Calculated properties

Task: estimate the HSE result for CdK2SbH (space group No. 11).
Answer: calculated minimum direct band gap 1.550 eV

Q: What does HSE give for a (010) slab of scandium bismuth selenide (Sc5BiSe4) (space group No. 71) (d_slab = 8.3 Å)?
A: The near-Fermi-level density of states (DOS, window half-width ≈ 0.2 eV) is 0.425 states/eV per atom.

Q: What does GGA-PBEsol give for a (100) slab of Ir-Pd-Zn-Sn compound IrPdZnSn (space group No. 119) (d_slab = 6.2 Å)?
A: The work function Φ is 4.59 eV.

Task: estimate the HSE result for a (10-10) slab of hafnium niobium carbide (HfNb2C3) (space group No. 164) (d_slab = 5.5 Å).
Answer: work function Φ 4.32 eV

Q: What does r²SCAN give for Au substituting for Sn in Ni3Sn (space group P63/mmc) (1 in 6)?
A: The energy of substitution is 1.18 eV.

Q: What does vdW-DF-cx give for silicon replacing tin in cubic SnBaO3 (space group No. 221) (substitution level 1/8) (remark: doubtful: it includes the strain energy of another functional's geometry)?
A: The energy of substitution is -1.70 eV.

Task: estimate the r2SCAN+rVV10 result for the (110) surface of ScSbSe (space group P4/nmm) (13.4 Å film).
Answer: work function Φ 3.94 eV

Task: estimate the HSE result for a neutral C interstitial in MgAg3Ga3 (space group R-3) (28-atom cell).
Answer: near-Fermi-level density of states (DOS, window half-width ≈ 0.4 eV) 0.258 states/eV per atom

Task: estimate the MS1 result for a (100) slab of Fe-Pt-Pd compound Fe5Pt5Pd2 (space group No. 12) (d_slab = 12.1 Å).
Answer: near-Fermi-level density of states (DOS, window half-width ≈ 0.2 eV) 0.690 states/eV per atom, spin polarisation of the electronic states near the Fermi level -34.07 % and largest on-site spin moment 3.310 Bohr magnetons

Task: estimate the GGA-PBEsol result for a neutral hafnium-on-yttrium antisite defect in yttrium hafnium nitride (Y2HfN3) (space group No. 139) (30-atom supercell, referenced to the pure elements).
Answer: formation enthalpy -0.12 eV

Q: What does BLYP give for BiAuOS (space group No. 67)?
A: The near-Fermi-level density of states (DOS, window half-width ≈ 0.4 eV) is 0.044 states/eV per atom.

Task: estimate the r²SCAN result for cubic inverse perovskite Ca3SiO.
Answer: calculated energy of the lowest unoccupied state relative to the highest occupied state 0.179 eV

Experimentally, VTe2 (P-3m1) has a work function of 4.7 eV (film, 1 layer, (001) face, 300 K, synchrotron photoemission).
Task: estimate the rVV10 result for a two-dimensional crystal of monoclinic VTe2 (space group No. 12) (1-layer-thick film).
Answer: work function Φ 4.78 eV

Q: What does r²SCAN give for Ni substituting for Pd in L12 Pd3Sn (space group Pm-3m) (4.17% Ni)?
A: The length of lattice vector a is 3.992 Å, the mean dopant–neighbour distance over the 12 closest atoms is 2.785 Å and the volume change per atom is -0.667 %.

Q: What does r2SCAN+D3(BJ)-ATM give for Sc substituting for Zr in MgLa2ZrO6 (space group P21/c) (1 in 4)?
A: The total magnetic moment per cell is 0.983 Bohr magnetons and the largest on-site spin moment is 0.092 Bohr magnetons.

Task: estimate the r²SCAN result for ordered Ta0.5Nb0.5NiSi2 (space group No. 99).
Answer: near-Fermi-level density of states (DOS, window half-width ≈ 0.4 eV) 0.433 states/eV per atom, spin polarisation of the electronic states near the Fermi level -20.26 % and largest on-site spin moment 0.394 Bohr magnetons